{"formula": "Ti3Cu2Al4", "sg": "C2/m", "xc": "PET-OMAD-S (machine-learned potential)", "remark": "without LO-TO splitting", "highest phonon wavenumber at q = 0 (without LO–TO splitting) [cm-1]": 414}
{"formula": "Cd4Se2STe", "sg": "I-42m", "xc": "PET-OMat-S (machine-learned potential)", "remark": "without LO-TO splitting", "highest phonon wavenumber at q = 0 (without LO–TO splitting) [cm-1]": 244}
{"formula": "Co7MnNi2", "sg": "P3m1", "xc": "MACE-MPA-0 (machine-learned potential)", "remark": "without LO-TO splitting", "highest phonon wavenumber at q = 0 (without LO–TO splitting) [cm-1]": 268}
{"formula": "Pb6SnSSe6", "sg": "R3m", "xc": "r²SCAN", "remark": "without LO-TO splitting", "highest phonon wavenumber at q = 0 (without LO–TO splitting) [cm-1]": 211}
{"formula": "ZrV6Mn2", "sg": "C2/m", "xc": "PET-OMat-S (machine-learned potential)", "remark": "without LO-TO splitting", "highest phonon wavenumber at q = 0 (without LO–TO splitting) [cm-1]": 296}
{"formula": "cadmium orthogermanate (Cd2GeO4)", "sg": "Pbam", "xc": "SevenNet-l3i5 (machine-learned potential)", "remark": "without LO-TO splitting", "highest phonon wavenumber at q = 0 (without LO–TO splitting) [cm-1]": 599}
{"formula": "Ta3V3In2", "sg": "I4mm", "xc": "MACE-MPA-0 (machine-learned potential)", "remark": "without LO-TO splitting", "highest phonon wavenumber at q = 0 (without LO–TO splitting) [cm-1]": 196}
{"formula": "NiPtIn3", "sg": "P2/m", "xc": "PET-OMat-S (machine-learned potential)", "remark": "without LO-TO splitting", "highest phonon wavenumber at q = 0 (without LO–TO splitting) [cm-1]": 194}
{"formula": "FeNi3Pt4", "sg": "I4/mmm", "xc": "SevenNet-l3i5 (machine-learned potential)", "remark": "without LO-TO splitting", "highest phonon wavenumber at q = 0 (without LO–TO splitting) [cm-1]": 259}
{"formula": "Fe2Co2Pt5Au3", "sg": "Cm", "xc": "PET-OMat-S (machine-learned potential)", "remark": "without LO-TO splitting", "highest phonon wavenumber at q = 0 (without LO–TO splitting) [cm-1]": 205}
{"formula": "lithium hexafluoroplatinate(IV) (Li2PtF6)", "sg": "Fm-3m", "xc": "SevenNet-0+D3(BJ) (machine-learned potential)", "remark": "without LO-TO splitting", "highest phonon wavenumber at q = 0 (without LO–TO splitting) [cm-1]": 609}
{"formula": "BiGa3N4", "sg": "Pmm2", "xc": "GFN1-xTB (tight binding)", "remark": "without LO-TO splitting", "highest phonon wavenumber at q = 0 (without LO–TO splitting) [cm-1]": 515}
{"formula": "Mn3Ni5", "sg": "Cmmm", "xc": "PET-OMat-S (machine-learned potential)", "remark": "without LO-TO splitting", "highest phonon wavenumber at q = 0 (without LO–TO splitting) [cm-1]": 288}
{"formula": "Gd4PtHg2Ga", "sg": "Pmmm", "case": "-2.25% [010] uniaxial strain", "xc": "HSE06", "remark": "without LO-TO splitting", "highest phonon wavenumber at q = 0 (without LO–TO splitting) [cm-1]": 145}
{"formula": "FeMoS4Cl", "sg": "P4/nmm", "xc": "r2SCAN+rVV10", "remark": "without LO-TO splitting", "highest phonon wavenumber at q = 0 (without LO–TO splitting) [cm-1]": 480}
{"formula": "carbon dioxide (CO2)", "sg": "Pnma", "case": "at 4 GPa", "xc": "r2SCAN+D3(BJ)", "remark": "without LO-TO splitting", "highest phonon wavenumber at q = 0 (without LO–TO splitting) [cm-1]": 2437, "expt.": "CO2 (alpha-CO2 (cubic), Pa-3): highest zone-centre phonon 2344 cm⁻¹ (film, 65 K, infrared transmission spectroscopy)"}
{"formula": "RhPdAs", "sg": "P4/nmm", "xc": "SevenNet-l3i5 (machine-learned potential)", "remark": "without LO-TO splitting", "highest phonon wavenumber at q = 0 (without LO–TO splitting) [cm-1]": 257}
{"formula": "Au6InSb", "sg": "I4/mmm", "xc": "WC", "remark": "without LO-TO splitting", "highest phonon wavenumber at q = 0 (without LO–TO splitting) [cm-1]": 158}
{"formula": "InBPAs", "sg": "R3m", "xc": "PET-OMAD-S (machine-learned potential)", "remark": "without LO-TO splitting", "highest phonon wavenumber at q = 0 (without LO–TO splitting) [cm-1]": 791}
{"formula": "distrontium nitride (Sr2N)", "sg": "R-3m", "xc": "rev-vdW-DF2", "remark": "without LO-TO splitting", "highest phonon wavenumber at q = 0 (without LO–TO splitting) [cm-1]": 361}
{"formula": "CrRh6Ag", "sg": "P4/mmm", "xc": "PBEsol", "remark": "without LO-TO splitting", "highest phonon wavenumber at q = 0 (without LO–TO splitting) [cm-1]": 252}
{"formula": "Fe5Ge", "sg": "P-3m1", "xc": "PET-OMat-S (machine-learned potential)", "remark": "without LO-TO splitting", "highest phonon wavenumber at q = 0 (without LO–TO splitting) [cm-1]": 280}
{"formula": "C54H58Sn2", "sg": "P-1", "xc": "rVV10", "remark": "without LO-TO splitting", "highest phonon wavenumber at q = 0 (without LO–TO splitting) [cm-1]": 3144}
{"formula": "LuGaO3", "sg": "C2/m", "xc": "SevenNet-l3i5 (machine-learned potential)", "remark": "without LO-TO splitting", "highest phonon wavenumber at q = 0 (without LO–TO splitting) [cm-1]": 688}